Simulation summary

Sr2Au2Bi [P4/mbm]
functional: r²SCAN+SOC
D(E) averaged from about 0.2 eV below to about 0.2 eV above E_F: 0.432 states/eV per atom
energy per atom referenced to the Cmmm structure: 66.12 meV per atom

hafnium platinum telluride (HfPtTe4) [No. 12]
functional: DFT-LDA
D(E) averaged from about 0.2 eV below to about 0.2 eV above E_F: 0.397 states/eV per atom

TiNiGe [P-6m2]
functional: HSE06 hybrid DFT
D(E) averaged from about 0.2 eV below to about 0.2 eV above E_F: 0.413 states/eV per atom
Fermi velocity averaged over the Fermi surface: 4.602 10⁵ m/s
polycrystalline shear modulus in the Voigt-Reuss-Hill approximation: 84.00 GPa
E_VRH: 216.7 GPa
C11: 324.4 GPa
C12: 137.1 GPa

platinum bismuth selenide (PtBiSe) [No. 31], +1.5% shear strain between [001] and [100]
functional: DFT (PBEsol)
D(E) averaged from about 0.2 eV below to about 0.2 eV above E_F: 0.534 states/eV per atom
strain energy per atom: 0.399 meV per atom
shear stress component: 0.359 GPa

Ir4Rh5Ni intermetallic [No. 123], -1.5% uniaxial strain along [001]
functional: DFT-LDA
D(E) averaged from about 0.2 eV below to about 0.2 eV above E_F: 1.261 states/eV per atom

MnRu5Ga4 intermetallic [No. 123], on the lattice of MnCo5Ga4
functional: optB86b-vdW
D(E) averaged from about 0.2 eV below to about 0.2 eV above E_F: 0.647 states/eV per atom
spin polarization near the Fermi level: 20.38 %
largest atomic spin magnetic moment: 2.192 μ_B

Heusler MnCo2Ge
functional: r2SCAN meta-GGA
D(E) averaged from about 0.2 eV below to about 0.2 eV above E_F: 0.324 states/eV per atom
Fermi velocity averaged over the Fermi surface: 5.299 10⁵ m/s
spin polarization near the Fermi level: 78.74 %
largest atomic spin magnetic moment: 3.243 μ_B
orbital magnetic moment μ_L of the most magnetic species: 0.012 μ_B
observed: ordered moment = 3.25 μB (for Mn, XMCD)

nickel zinc arsenide (NiZnAs) [No. 216]
functional: r2SCAN meta-GGA
D(E) averaged from about 0.2 eV below to about 0.2 eV above E_F: 0.438 states/eV per atom
Fermi velocity averaged over the Fermi surface: 6.709 10⁵ m/s
polycrystalline shear modulus in the Voigt-Reuss-Hill approximation: 29.83 GPa
E_VRH: 82.38 GPa
C11: 149.6 GPa
C12: 97.98 GPa

Ru3AlCo3 intermetallic [No. 160]
functional: DFT (PBEsol)
remark: not the ground state
D(E) averaged from about 0.2 eV below to about 0.2 eV above E_F: 1.229 states/eV per atom
spin polarization near the Fermi level: -16.71 %
largest atomic spin magnetic moment: 1.545 μ_B

tetragonal SrCuO2
functional: rMS-RPBEl
D(E) averaged from about 0.2 eV below to about 0.2 eV above E_F: 0.179 states/eV per atom
Fermi velocity averaged over the Fermi surface: 6.852 10⁵ m/s

Nb5Ir intermetallic [No. 65], at 12 GPa
functional: r2SCAN meta-GGA
D(E) averaged from about 0.2 eV below to about 0.2 eV above E_F: 0.532 states/eV per atom

Sc2PSe [No. 59]
functional: TPSS
D(E) averaged from about 0.2 eV below to about 0.2 eV above E_F: 0.333 states/eV per atom

nickel iridium selenide (NiIr2Se4) [No. 12], -2.4% uniaxial strain along [001]
functional: DFT (PBEsol)
D(E) averaged from about 0.2 eV below to about 0.2 eV above E_F: 0.681 states/eV per atom
strain energy per atom: 3.053 meV per atom
tension-positive uniaxial stress: -2.370 GPa

TaNi3 intermetallic [No. 59]
functional: r2SCAN meta-GGA
D(E) averaged from about 0.2 eV below to about 0.2 eV above E_F: 0.587 states/eV per atom

Ti5Mo4 intermetallic [No. 164], -1.2% biaxial strain in the (10-10) plane
functional: DFT (PBEsol)
D(E) averaged from about 0.2 eV below to about 0.2 eV above E_F: 1.192 states/eV per atom
strain energy per atom: 2.613 meV per atom
mean in-plane stress σ_∥ (positive = tensile): -2.530 GPa

ScGa [Pnma]
functional: r²SCAN+SOC
D(E) averaged from about 0.2 eV below to about 0.2 eV above E_F: 0.712 states/eV per atom

Mg2HfPb [P4/mmm]
functional: HSE06 hybrid DFT
D(E) averaged from about 0.2 eV below to about 0.2 eV above E_F: 0.350 states/eV per atom
Fermi velocity averaged over the Fermi surface: 7.321 10⁵ m/s
polycrystalline shear modulus in the Voigt-Reuss-Hill approximation: 43.95 GPa
E_VRH: 108.5 GPa
C11: 125.5 GPa
C12: 55.96 GPa

alpha-Sr2VO4, -1% biaxial strain in the (100) plane
functional: r2SCAN meta-GGA
D(E) averaged from about 0.2 eV below to about 0.2 eV above E_F: 0.294 states/eV per atom
spin polarization near the Fermi level: 96.65 %
largest atomic spin magnetic moment: 0.991 μ_B
strain energy per atom: 2.578 meV per atom
mean in-plane stress σ_∥ (positive = tensile): -2.882 GPa

IrCuC4 [Cmmm]
functional: HSE06 hybrid DFT
D(E) averaged from about 0.2 eV below to about 0.2 eV above E_F: 0.306 states/eV per atom

AgCu2Bi4 intermetallic [No. 166]
functional: HSE06 hybrid DFT
D(E) averaged from about 0.2 eV below to about 0.2 eV above E_F: 0.390 states/eV per atom

TaSn2 intermetallic [No. 181]
functional: HSE06 hybrid DFT
D(E) averaged from about 0.2 eV below to about 0.2 eV above E_F: 0.408 states/eV per atom
energy per atom referenced to the Fddd structure: 120.1 meV per atom

MnPt5 [Cmmm]
functional: mBEEF
D(E) averaged from about 0.2 eV below to about 0.2 eV above E_F: 0.830 states/eV per atom
spin polarization near the Fermi level: 14.40 %
largest atomic spin magnetic moment: 4.094 μ_B

iron nickel sulfide (Fe3NiS6) [No. 148]
functional: DFT (PBEsol)
D(E) averaged from about 0.2 eV below to about 0.2 eV above E_F: 0.968 states/eV per atom
spin polarization near the Fermi level: -42.90 %
largest atomic spin magnetic moment: 1.069 μ_B

Hf4MgN2Se [No. 187]
functional: r2SCAN meta-GGA
D(E) averaged from about 0.2 eV below to about 0.2 eV above E_F: 0.397 states/eV per atom